Calculated properties

According to HSE06, Nowotny–Juza lithium zinc nitride has a net magnetic moment μ of 0.00 Bohr magnetons per atom.
At the HSE06 level, tetragonal silver tetrabromomercurate (space group I4̄, tetragonal) shows a theoretical direct gap Eg^dir of 2.40 eV.
At the r²SCAN level, cubic S₄TaTl₃ (space group I4̄3m, cubic) shows a DOS effective mass of electrons mde of 3.39 mₑ, an effective electron mass mn* in the direction of lowest mass of 1.22 mₑ, a largest principal value of the conduction-band effective mass tensor of 1.22 mₑ, a CB to CB+1 separation ΔE at the CBM k-point of 0.00 eV, a hole DOS mass of 4.54 mₑ and a mh* along the lightest direction of 1.19 mₑ.
According to r2SCAN+rVV10, columbite-type magnesium niobate has a V/N of 11.2 A^3/atom. In the lab, it shows a volume of 11.31 Å³/atom (diffraction).
According to r²SCAN, rhombohedral C₂NTa₃ (space group R3̄m, rhombohedral) has a net magnetic moment μ of 0.00 Bohr magnetons per atom.
According to r²SCAN, tetragonal AlNaSe₂ (space group I4̄2d, tetragonal) has an elastic shear modulus of 10.9 GPa and a Young's modulus (Y) of 29.3 GPa.
According to r²SCAN, hexagonal Li₅BCH₂ (space group P6̄m2, hexagonal) has an electron-phonon resistivity at 300 K of 19.5 micro-ohm cm.
At the r²SCAN level, YAH (yttrium orthoaluminate) (remark: the crystal is unstable) shows an energy release (−ΔE) for reaction with water ice of 2.60 eV per molecule.